| formula | symmetry | case | theory | remark | result | experimental value |
|---|---|---|---|---|---|---|
| Sb10S3 | R-3m | - | r2SCAN | - | mean absorption of a small sphere in water from 400 to 700 nm 8.3 μm² per μm³ | - |
| β-gallium(III) selenide | - | - | DD-RSH-CAM with spin-orbit coupling | - | calculated band gap 2.5 eV | band gap = 1.98 eV (β, 300 K, electrical) |
| Sn2Nb2O7 | C2/m | - | r2SCAN | - | formation energy -2.3 eV per atom | - |
| CuInW2O8 | C2/c | - | r2SCAN | - | shear modulus 53 GPa; Young's modulus 140 GPa | - |
| defect chalcopyrite HgGa2S4 | I-4 | - | PBEsol, with HSE06's band energies | - | acoustic phonons' share of the electrons' resistance, to the nearest 5% 5 %; momentum relaxation time of electrons 33 fs; electron mobility from full matrix elements, along the best axis 270 cm²/(V s); size of the Seebeck coefficient with 10¹⁸ electrons per cm³, by that model 270 μV/K; electrons' density-of-states mass on HSE06's bands 0.22 mₑ; electron mobility in the basal plane, where the crystal is tetragonal, trigonal or hexagonal 270 cm²/(V s) | - |
| Ho3Fe4Ge4 | Immm | - | r2SCAN+DMFT at 600 K with a fixed double counting, paramagnetic, with an assumed rate for phonons | - | resistivity at 600 K by DMFT 204 μΩ cm | - |
| Mg3Ag6In | P2_1/m | - | G0W0@r2SCAN | - | lifetime of electrons at 2 eV by G0W0 15.6 fs; inelastic mean free path of electrons at 2 eV by G0W0 11.5 nm; inelastic mean free path of electrons at 5 eV by G0W0 2.96 nm; lifetime of holes at 2 eV by G0W0 10.9 fs; inelastic mean free path of holes at 2 eV by G0W0 10.4 nm | - |
| PbPo | Fm-3m | - | HSE06 with spin-orbit coupling | - | calculated band gap 0.0 eV | - |
| Mg3TeSe2 | Cmc2_1 | temperature: 300, mass of: Mg, mass: 50.0 | Boltzmann equation in r2SCAN, with Mg's mass set to 50 | - | share of the lattice thermal conductivity that is tunnelling between modes at 300 K by the Boltzmann equation in r2SCAN, with one element's mass changed 1.46 %; share of the heat-carrying phonons' scattering that is by four-phonon collisions at 300 K by the Boltzmann equation in r2SCAN, with one element's mass changed 13.6 %; free path beyond which half of the heat is carried at 300 K by the Boltzmann equation in r2SCAN, with one element's mass changed 105.5 nm; lattice thermal conductivity along a at 300 K by the Boltzmann equation in r2SCAN, with one element's mass changed 7.73 W/(m K); lattice thermal conductivity along b at 300 K by the Boltzmann equation in r2SCAN, with one element's mass changed 8.20 W/(m K); lattice thermal conductivity along c at 300 K by the Boltzmann equation in r2SCAN, with one element's mass changed 9.17 W/(m K) | - |
| Nb8Mo | Fmmm | (100) surface | r2SCAN+rVV10 | - | work function 4.7 eV | - |
| CuHg2AlS4 | I-4 | temperature: 600, bands: hse06, carriers: holes, doping: 19 | AMSET without the carriers' screening of phonons (r2SCAN's bands fitted to HSE06's, with spin-orbit coupling) | - | Seebeck coefficient with 10¹⁹ holes per cm³ at 600 K by AMSET 517 μV/K; peak power factor with holes at 600 K by AMSET 12.8 μW/(cm K²); peak power factor with holes at 600 K by AMSET along the best axis 13.3 μW/(cm K²); ratio of the best axis's peak power factor with holes at 600 K by AMSET to the worst axis's at that doping 1.1; peak figure of merit with holes at 600 K for an assumed lattice 0.56 | - |
| Hg2Mn3O8 | C2/m | - | r2SCAN+U | without scattering by spins | lattice thermal conductivity along a at 300 K by the Boltzmann equation in r2SCAN+U 4.72 W/(m K); lattice thermal conductivity along b at 300 K by the Boltzmann equation in r2SCAN+U 4.82 W/(m K); lattice thermal conductivity along c at 300 K by the Boltzmann equation in r2SCAN+U 6.99 W/(m K); lattice thermal conductivity in its best direction at 300 K by the Boltzmann equation in r2SCAN+U 7.12 W/(m K); mean lattice thermal conductivity with one isotope of each element at 300 K by the Boltzmann equation in r2SCAN+U 5.32 W/(m K) | - |
| Sc2TiRe3 | R-3m | - | r2SCAN | - | density 11.05 g/cm³; energy above competing phases 5 meV/atom; cohesive energy 6.24 eV/atom; states at Fermi level 1.00 per eV per atom | - |
| Al6C3N2 | R-3m | - | Boltzmann equation in the hybrid HSE06 | - | share of the lattice thermal conductivity that is tunnelling between modes at 300 K by the Boltzmann equation in HSE06 1.16 %; ratio of the best direction's lattice thermal conductivity to the worst's at 300 K by the Boltzmann equation in HSE06 1.58; lattice thermal conductivity in its worst direction at 300 K by the Boltzmann equation in HSE06 29.48 W/(m K); mean width of the phonons, as a share of their frequency, at 300 K by the Boltzmann equation in HSE06 0.75 %; mean lattice thermal conductivity in HSE06 at 300 K 40.8 W/(m K) | - |
| chalcopyrite CuGaTe2 | I-42d | - | Boltzmann equation in r2SCAN+rVV10 | - | share of the lattice thermal conductivity that is tunnelling between modes at 300 K by the Boltzmann equation in r2SCAN 1.21 %; ratio of the best direction's lattice thermal conductivity to the worst's at 300 K by the Boltzmann equation in r2SCAN 1.00; lattice thermal conductivity in its worst direction at 300 K by the Boltzmann equation in r2SCAN 13.14 W/(m K); mean width of the phonons, as a share of their frequency, at 300 K by the Boltzmann equation in r2SCAN 1.00 %; mean lattice thermal conductivity at 300 K by the Boltzmann equation in r2SCAN 13.15 W/(m K) | thermal conductivity = 7.4 W/(m K) (300 K) |
| BaNiTeO6 | P312 | - | r2SCAN+U | - | volume 14 Å³ per atom | - |
| lithium oxide | Fm-3m | - | Boltzmann equation in r2SCAN | - | share of the lattice thermal conductivity that is tunnelling between modes at 300 K by the Boltzmann equation in r2SCAN 2.80 %; ratio of the best direction's lattice thermal conductivity to the worst's at 300 K by the Boltzmann equation in r2SCAN 1.00; lattice thermal conductivity in its worst direction at 300 K by the Boltzmann equation in r2SCAN 22.40 W/(m K); mean width of the phonons, as a share of their frequency, at 300 K by the Boltzmann equation in r2SCAN 2.07 %; mean lattice thermal conductivity in r2SCAN at 300 K 22.4 W/(m K) | - |
| ThSc4 | Cmmm | (111) surface | r2SCAN | - | work function 3.5 eV | - |
| LiWP2O7 | C2 | - | r2SCAN+U | - | magnetic moment 0.0 μB per atom | - |
| NaAlP2S6 | Fdd2 | - | a photodiode's simulation (drift-diffusion, with HSE06's gap and AMSET on r2SCAN's bands) | - | photodiode bandwidth 3.78 GHz; bandwidth-efficiency product 3.78 GHz; saturation current density 271.3 A/cm²; quantum efficiency at 213 nm 100 % | - |
| Ca3ZnSi2 | P2_1/m | - | r2SCAN | - | formation energy -0.5 eV per atom | - |
| MnNi7 | Fm-3m | - | r2SCAN | - | shear modulus 102 GPa; Young's modulus 263 GPa | - |
| Ag5Sn3 | Cmcm | (111) surface | r2SCAN | - | work function 4.3 eV | - |
| Ni6SbTe2 | I4mm | - | r2SCAN+rVV10, from the Fermi surface | - | mean plasma frequency 3.72 eV | - |